Calculated properties

zinc-blende InP (F-43m), -1.5% biaxial strain in the (001) plane
functional: Vashishta (force field)
V/N: 24.9 Å^3/atom
measured: unstrained InP (F-43m): volume 25.27 Å³/atom (diffraction)

Au (Fm-3m)
functional: DFT-PBE
V/N: 18.2 Å^3/atom
measured: volume 16.88 Å³/atom (293 K, diffraction)

HfSnS2Se2 (P3m1)
functional: PBE+D3(BJ)
V/N: 23.5 Å^3/atom

MoV2NbC4 (Pmm2), at 5 GPa
functional: PET-OMAD-S (machine-learned potential)
V/N: 9.7 Å^3/atom